Computed values

When HgAs2O6 in P-31m is calculated with HSE06 hybrid DFT, the computed smallest direct band-gap energy Eg,dir is 3.54 eV, the ρ_calc is 7.19 g cm⁻³ and the decomposition energy (negative if stable) is -42 meV atom⁻¹.
When K2GeSi in C2/c is calculated with HSE06 hybrid DFT, the computed smallest direct band-gap energy Eg,dir is 1.79 eV.
We ran HSE06 hybrid DFT on CoMnSe2 in Pc and found that its computed smallest direct band-gap energy Eg,dir is 2.26 eV.
When NaBiTe2 in I4/mcm is calculated with HSEsol, the computed smallest direct band-gap energy Eg,dir is 0.87 eV, the ρ_calc is 6.22 g cm⁻³ and the decomposition energy (negative if stable) is 184 meV atom⁻¹.
When Cs2Li2TiTe4 in P42/mcm is calculated with DFT (PBE), the computed smallest direct band-gap energy Eg,dir is 1.31 eV.
We ran r2SCAN meta-GGA on lead metatantalate (PbTa2O6) in R3m and found that its computed smallest direct band-gap energy Eg,dir is 3.09 eV.
We ran HSE06 hybrid DFT on Cu2Al3AsSe4 in I-4m2 and found that its computed smallest direct band-gap energy Eg,dir is 1.82 eV.
We ran HSE06 hybrid DFT on TlCuZrSe3 in Cmcm and found that its computed smallest direct band-gap energy Eg,dir is 1.09 eV.
When titanium trichloride (TiCl3) in C2/c is calculated with r2SCAN+U, the computed smallest direct band-gap energy Eg,dir is 1.36 eV.
We ran HSE06 hybrid DFT on cesium hexafluorotantalate (CsTaF6) in F-43m and found that its computed smallest direct band-gap energy Eg,dir is 8.81 eV.
We ran HSE06 hybrid DFT on Se6Br3Cl in P1 and found that its computed smallest direct band-gap energy Eg,dir is 1.58 eV.
When beta-YF3-type ytterbium fluoride is calculated with r2SCAN meta-GGA, the computed smallest direct band-gap energy Eg,dir is 1.07 eV.
When calcium silicon nitride (CaSiN2) in P2_12_12_1 is calculated with HSE06 hybrid DFT, the computed smallest direct band-gap energy Eg,dir is 5.49 eV and the ρ_calc is 3.35 g cm⁻³. In experiments on CaSiN2 (orthorhombic, Pbca), the optical gap is 4.16 eV (approximate value, diffuse reflection spectrum).
We ran HSEsol on cesium germanium chloride (CsGeCl3) in P2_1/m and found that its computed smallest direct band-gap energy Eg,dir is 4.70 eV, its ρ_calc is 3.10 g cm⁻³ and its decomposition energy (negative if stable) is -18 meV atom⁻¹. In experiments on CsGeCl3 (hexagonal), the density is 3.15 g/cm³ (298 K).
When lithium nitrate (LiNO3) in R-3c is calculated with HSE06 hybrid DFT, the computed smallest direct band-gap energy Eg,dir is 5.58 eV.
When BaMgZnP2 in P3m1 is calculated with LAK, the computed smallest direct band-gap energy Eg,dir is 1.82 eV.
When CsLa2Br5 in I4/mcm is calculated with HSE06+D3, the computed smallest direct band-gap energy Eg,dir is 0.78 eV, the ρ_calc is 5.33 g cm⁻³ and the decomposition energy (negative if stable) is 45 meV atom⁻¹.
When Ga3AlO6 in Cm is calculated with HSE06 hybrid DFT, the computed smallest direct band-gap energy Eg,dir is 4.65 eV. Experiment gives Al0.5Ga1.5O3 (alloy, monoclinic beta, C2/m) a band gap of 5.15 eV (film, XPS energy loss onset).
When Li3(BF4)F2 in C2 is calculated with HSE06 hybrid DFT, the computed smallest direct band-gap energy Eg,dir is 9.26 eV and the ρ_calc is 2.02 g cm⁻³.
We ran HSE06 hybrid DFT on AlO(OH) in Cmc21 and found that its computed smallest direct band-gap energy Eg,dir is 7.34 eV.
We ran HSE06 hybrid DFT on Na2FeSiS4 in I222 and found that its computed smallest direct band-gap energy Eg,dir is 3.26 eV.
When rhombohedral lanthanum nickel manganite in R-3 is calculated with r2SCAN+U, the computed smallest direct band-gap energy Eg,dir is 2.39 eV.
When LiCa2SiN3 in C2/m is calculated with HSE06 hybrid DFT, the computed smallest direct band-gap energy Eg,dir is 3.98 eV, the ρ_calc is 2.99 g cm⁻³ and the decomposition energy (negative if stable) is 31 meV atom⁻¹.
When CsRb2F6 in P-3m1 is calculated with PBE0, the computed smallest direct band-gap energy Eg,dir is 4.93 eV, the ρ_calc is 2.99 g cm⁻³ and the decomposition energy (negative if stable) is 56 meV atom⁻¹.
When Ba2AlH7 in C2/c is calculated with HSE06 hybrid DFT, the computed smallest direct band-gap energy Eg,dir is 4.16 eV.
When α-molybdenum trioxide in Pnma is calculated with HSE06 hybrid DFT, the computed smallest direct band-gap energy Eg,dir is 4.24 eV. As measured, MoO3 (orthorhombic alpha-MoO3, Pnma) has a smallest direct gap of 3.2 eV (nanostructure, diffuse reflectance spectroscopy).
We ran HSE06 hybrid DFT on strontium nitride bromide (Sr2NBr) in R-3m and found that its computed smallest direct band-gap energy Eg,dir is 2.91 eV.
When BaY2Se4 in Cm is calculated with HSEsol, the computed smallest direct band-gap energy Eg,dir is 2.16 eV, the ρ_calc is 4.75 g cm⁻³ and the decomposition energy (negative if stable) is 65 meV atom⁻¹. Measurements on BaY2Se4 (CaFe2O4 type, Pnma) find a density of 5.23 g/cm³ (pycnometric).
When bridgmanite (magnesium metasilicate) in Pnma is calculated with r2SCAN0, the computed smallest direct band-gap energy Eg,dir is 9.83 eV, the ρ_calc is 4.19 g cm⁻³ and the decomposition energy (negative if stable) is 194 meV atom⁻¹. In the lab, it shows a density of 4.096 g/cm³ (perovskite). In the lab, MgSiO3 (enstatite, Pbca) shows a band gap of 8.8 eV (300 K, normal-incidence specular reflectance).
When Cs2SeCl6 in Fm-3m is calculated with HSE06 hybrid DFT, the computed smallest direct band-gap energy Eg,dir is 3.50 eV.
When Pb2TiSnO6 in R3m is calculated with HSE06 hybrid DFT, the computed smallest direct band-gap energy Eg,dir is 3.85 eV, the ρ_calc is 8.66 g cm⁻³ and the decomposition energy (negative if stable) is 66 meV atom⁻¹.
We ran r2SCAN meta-GGA on Ca5Mn2O8 in Immm and found that its computed smallest direct band-gap energy Eg,dir is 1.38 eV.